Simulation summary

1. rhombohedral Pb3Cd2Se2Te3 (R3m): HSE06 calculated minimum direct band gap 1.223 eV
2. monoclinic Bi3GaS3Te3 (Pm), +2.4% biaxial strain in the (001) plane: evGW0@r2SCAN calculated minimum direct band gap 1.247 eV, 50th-percentile optical transition energy 3.551 eV
3. trigonal CdHgZn4Se6 (P3m1): PBEsol calculated minimum direct band gap 0.162 eV
4. AlGa4PAs4 (R3m): PBE0 calculated minimum direct band gap 2.365 eV
5. rhombohedral Pb7STe6 (R-3m), at 2 GPa: LDA calculated minimum direct band gap 0.592 eV
6. monoclinic TiSi3O8 (P2/m), +0.5% biaxial strain in the (001) plane: PBE0 calculated minimum direct band gap 3.572 eV
7. triclinic C15H26O3S (P1), at 1 GPa: evGW0@r2SCAN (remark: doubtful: the cell may not be fully relaxed) calculated minimum direct band gap 7.404 eV
8. C2H6N10O2 (P-1): HSE06+D3(BJ) calculated minimum direct band gap 4.748 eV
9. cadmium germanium phosphide chalcopyrite: rSCAN calculated minimum direct band gap 1.212 eV; vs measured: band gap = 1.8 eV
10. trigonal MgCd5S5Se (P3m1): HSEsol calculated minimum direct band gap 1.744 eV, harmonic average of the effective mass of holes over crystal directions 0.456 m0
11. monoclinic In4SiO8 (C2/m), at 8 GPa: HSE06 calculated minimum direct band gap 3.188 eV
12. tetragonal Ag2CdSiS4 (I-42m): HSE06 calculated minimum direct band gap 2.143 eV; vs measured: Ag2CdSiS4 (Pmn21): band gap = 2.56 eV (powder, diffuse reflectance)